| Compound | Symmetry | Case | Functional | Remark | Result | experiment |
|---|---|---|---|---|---|---|
| Fe3Co4Ge | P4/mmm | at 2 GPa | r2SCAN+rVV10 | - | magnetic moment per atom 2.0 μ_B/atom | - |
| CdHg2Zn2Se5 | R3m, no. 160 | - | r2SCAN meta-GGA | - | calculated minimum direct band gap 0.329 eV | - |
| ErTlSe2 | R-3m, no. 166 | - | HSE06 hybrid DFT | - | magnetic moment per atom 0.8 μ_B/atom | - |
| CuAl5O8 | F-43m, no. 216 | - | PBEsol+D3(BJ) | doubtful | reciprocal of the direction-averaged inverse hole effective mass 6.347 m₀ | - |
| Pd9Mg2Cd | P-3m1, no. 164 | - | r2SCAN meta-GGA | - | minimum optical phonon frequency ω_min at the Γ point (imaginary modes negative) 72.59 cm⁻¹ | - |
| RbNa2F3 | Immm, no. 71 | - | HISS | - | calculated band gap 8.9 eV | - |
| Mn2AlSi | P4/mmm, no. 123 | - | AM05 | - | DOS within ~0.2 eV of E_F 0.992 states/eV per atom; average Fermi velocity 2.611 10⁵ m/s; spin polarisation near the Fermi level -70.28 %; maximum spin magnetic moment on a single atom 1.204 μB | - |
| thallium arsenic selenide | R3m, no. 160 | pressure: 0.5 GPa | PET-MAD-S 1.6 (machine-learned potential) | - | atomic volume 30 Å³ per atom | Tl3AsSe3 (R3m) at ambient pressure: volume = 28.50 Å³/atom (diffraction) |
| Y4PbGe7 | Cm, no. 8 | - | MACE-MPA-0 (machine-learned potential) | - | atomic volume 23 Å³ per atom | - |
| Ti3S2Se3Te | P3m1, no. 156 | - | HSE06 hybrid DFT | - | DOS within ~0.2 eV of E_F 0.208 states/eV per atom | - |
| YZrIr2Al | I-4m2, no. 119 | under uniaxial strain of -1.2% in the [001] direction | r2SCAN meta-GGA | - | average transverse strain 0.504 % | - |
| Ta3Nb3As3Sb2P | C2 | - | r2SCAN meta-GGA | - | crystallographic density D_x 9.904 g/cc; mean nearest-neighbor separation 2.612 Å; unit cell dimension a 4.994 Å; length of lattice vector b 11.88 Å; c-axis lattice parameter 7.855 Å; ∠(a, c) of the conventional cell 108.2 degrees | - |
| AgLi2PS4 | I-42m | +2.25% shear strain between [100] and [001] | r2SCAN meta-GGA | without LO-TO splitting | highest phonon wavenumber at q = 0 (without LO–TO splitting) 527 cm⁻¹ | - |
| paramontroseite VO2 | Pnma | +5.4% shear strain between [001] and [100] | HISS | - | magnetic moment per atom 0.3 μ_B/atom | - |
| LaYCu2Ge2 | P-3m1, no. 164 | - | DFT (PBEsol) | - | DOS within ~0.2 eV of E_F 0.314 states/eV per atom; polycrystalline shear modulus in the Voigt-Reuss-Hill approximation 57.04 GPa; Young's modulus E in the Hill approximation 141.9 GPa; C11 195.1 GPa; C12 54.72 GPa; C13 62.53 GPa | - |
| Ti2NiPdGa2 | P-6m2 | at 12 GPa | HSEsol | - | calculated band gap 0.0 eV | - |
| MgAuZn2 | I4/mmm, no. 139 | - | DFT (PBEsol) | - | bulk resistivity × MFP, directional mean 13.01 10⁻¹⁶ Ω m²; (ρλ)_ab 11.91 10⁻¹⁶ Ω m²; ρλ along the c-axis 15.97 10⁻¹⁶ Ω m²; Poisson's ratio (Hill) 0.337; longitudinal sound velocity v_l (polycrystalline) 3.897 km/s; aggregate shear-wave velocity V_S 1.935 km/s | - |
| NiCu4 | I4/m, no. 87 | - | r2SCAN meta-GGA | - | unit cell dimension a 5.604 Å; c-axis lattice parameter 3.561 Å; crystallographic density D_x 9.292 g/cc; mean nearest-neighbor separation 2.500 Å; mean nearest-neighbour (NN) distance of copper for a coordination number of 12 2.511 Å | - |
| Ti4Cu | I4/m | - | MACE-MPA-0 (machine-learned potential) | without LO-TO splitting | highest phonon wavenumber at q = 0 (without LO–TO splitting) 200 cm⁻¹ | - |
| Ba3Sr3Zn2 | Immm, no. 71 | - | BEEF-vdW | - | atomic volume 46 Å³ per atom | - |
| Rb4CdP2 | R-3m, no. 166 | - | HSE06 hybrid DFT | - | calculated minimum direct band gap 1.393 eV | - |
| MgGaAlSeS2Te | P1, no. 1 | - | DFT (PBEsol) | without LO-TO splitting | highest phonon wavenumber at q = 0 (without LO–TO splitting) 428 cm⁻¹ | - |
| Mg3YAu4 | P4/mmm | - | DFT (PBEsol) | without LO-TO splitting | highest phonon wavenumber at q = 0 (without LO–TO splitting) 257 cm⁻¹ | - |
| BaMg2Au2 | I4/mmm, no. 139 | - | rev-vdW-DF2 | doubtful: it includes the strain energy of another functional's geometry | formation energy from the elements -0.6 eV per atom | - |